DFT results

rhombohedral ZnB2GeO6 in R-3; r2SCAN meta-GGA; lowest optical phonon frequency at Γ (imaginary shown as negative): 174.1 cm-1; ⟨ε_∞⟩: 3.467; long-wavelength index of refraction (isotropic average): 1.862; Δn (n_e − n_o): -0.111
hexagonal WRuSi2 in P-6m2; DFT-LDA; D(E) averaged from about 0.2 eV below to about 0.2 eV above E_F: 0.465 states/eV per atom; ⟨v_F⟩: 4.021 10⁵ m/s
Li2AgAsS4 in I-42m; HSE06 hybrid DFT; calculated minimum direct energy gap: 2.996 eV
SrKTlO2 in C2/m; HSE12 (remark: doubtful: it includes the strain energy of another functional's geometry); E_mix (ref. SrTl2O2 and SrK2O2, both R-3m): -156.8 meV atom⁻¹
Rh2Cl2IBr3 in P1; r2SCAN+D3(BJ); CBM effective mass: 1.20 m_0
orthorhombic Re2CoSn3 in Cmmm; GGA-PBEsol; heat of formation: 0.2 eV atom⁻¹
tetragonal ScNbO4 in I41/a; revPBE0; calculated energy gap: 5.7 eV [observed: ScNbO4 (monoclinic wolframite-type, P2/c): band gap = 4.8 eV (powder, UV-vis diffuse reflectance)]
monoclinic KZrSbO5 in C2/c, same cell size and shape as KZrPO5; DD-RSH-CAM; calculated minimum direct energy gap: 5.593 eV